Calculated properties

When TaW7 [P-4m2] is calculated with PET-OMat-S (machine-learned potential), the volume is 16.7 Å³/atom.
We ran SevenNet-0 (machine-learned potential) on Zr3S [P6_322] (remark: doubtful: it relaxed to a cell whose proportions differ from the given one's by over 8%) and found that its volume is 22.0 Å³/atom.
We ran PBE+D4 on In4P2AsSb [Pmm2] (under uniaxial strain of +2.25% in the [010] direction) and found that its volume is 29.0 Å³/atom.
In experiments on unstrained ScAlO3 (Pnma), the volume is 9.30 Å³/atom (293 K, diffraction). When ScAlO3 [R32] (+2.4% uniaxial strain along [0001]) is calculated with rigid-ion Morse (force field), the volume is 10.2 Å³/atom.
We ran GGA-PBEsol on Ti2SnPb3O9 [P4/mmm] and found that its volume is 12.6 Å³/atom.
When Li2TaNbO6 [R3] (R3 order with 70% unlike pairs) is calculated with MACE-MPA-0 (machine-learned potential), the volume is 11.0 Å³/atom.
We ran optB88-vdW on niobium phosphide [I4_1md] and found that its volume is 16.2 Å³/atom.
We ran r²SCAN on HgAgPS3 [Cc] and found that its volume is 22.1 Å³/atom.
Experimentally, Al (Fm-3m) has a volume of 16.41 Å³/atom (diffraction). We ran r²SCAN+SOC on aluminum [Fm-3m] and found that its volume is 15.9 Å³/atom.
In the lab, YAlO3 (P63/mmc) shows a volume of 12.34 Å³/atom (diffraction). We ran GGA-PBEsol on yttrium orthoaluminate [I4/mcm] and found that its volume is 10.0 Å³/atom.
We ran GGA-PBEsol on YSc2N3 [I4/mmm] and found that its volume is 12.3 Å³/atom.
We ran vdW-DF-C09 on ScY2Zn8In [Pmm2] and found that its volume is 17.7 Å³/atom.